formula & space group & case & measured & functional & remark & result \\
\hline
Mg2ZrPbO6 & R3 & +3% biaxial strain in the (0001) plane & - & MACE-MPA-0+D3(BJ) (machine-learned potential) & - & V/N 12.4 Å³/atom \\
Pb7Bi3O2 & I4/mmm & - & - & TM & doubtful: it includes the strain energy of another functional's geometry & ΔHf -0.32 eV atom⁻¹ \\
antifluorite Mg2Si & - & - & formation enthalpy -67 kJ/mol & PET-OMAD-S (machine-learned potential) & - & ΔHf -0.16 eV atom⁻¹ \\
murdochite-type Mg6MnO8 & - & - & - & PET-OMat-S (machine-learned potential) & - & bulk modulus B0 135 GPa \\
CCl3F3Si & C2/m & - & - & r²SCAN+D3(BJ) & - & CBM effective mass 2.09 mₑ \\
In3Ga3P2As4 & P3m1 & +2.4% biaxial strain in the (11-20) plane & - & PET-OMAD-S (machine-learned potential) & - & energy relative to the unstrained structure 10.57 meV atom⁻¹; half-trace of the in-plane stress tensor (compression negative) 2.815 GPa \\
AgAuSn & F-43m & - & - & AM05 & - & ΔHf -0.06 eV atom⁻¹ \\
WS2 & - & two-dimensional crystal, +0.5% biaxial strain in its plane & - & WC & without LO-TO splitting & top zone-centre optical mode 433 1/cm \\
Cd2HfTiO6 & R3 & +3% uniaxial strain along [0001] & - & DFT (r2SCAN) & - & energy relative to the unstrained structure 5.153 meV atom⁻¹; uniaxial tensile stress (negative in compression) 4.680 GPa \\
Pb4HgS5 & I4 & - & - & DFT (r2SCAN) & - & calculated direct gap Eg,dir 1.284 eV \\
rhombohedral La2MnNiO6 & R-3 & - & La2MnNiO6 (double perovskite): ordered moment 3 μB (ceramic, for Mn, neutron diffraction) & hybrid DFT (HSE06) & - & largest single-site spin moment (m_max) 3.071 μ_B \\
Zn2Hg2SSe2Te & Amm2 & - & - & Stillinger-Weber (force field) & - & modulus of rigidity (Hill average) 25.08 GPa; Hill-averaged Young's modulus 66.63 GPa; VRH Poisson's ratio 0.328; longitudinal sound speed in the polycrystalline material 3.799 km s⁻¹; shear sound speed (polycrystalline) 1.921 km s⁻¹; Debye temperature from elastic constants 216.6 K \\
TiSn & P63/mmc & - & - & DFT (r2SCAN) & - & lowest zone-centre optic mode frequency (negative when imaginary) 59.65 1/cm \\
IrB2 & Pmmn & - & - & DFT-LDA & - & calculated energy band gap 0.00 eV \\
SnGeSSe3 & P21/m & +4.5% biaxial strain in the (100) plane, other dimensions held & - & HSE06+D3 & - & ⟨dNN⟩ 2.572 Å; smallest first-neighbour distance of germanium 2.456 Å; longest Ge bond length in the first coordination shell 2.616 Å \\
SiSe2 & C2221 & - & - & TPSS & doubtful & CBM effective mass 1.76 mₑ \\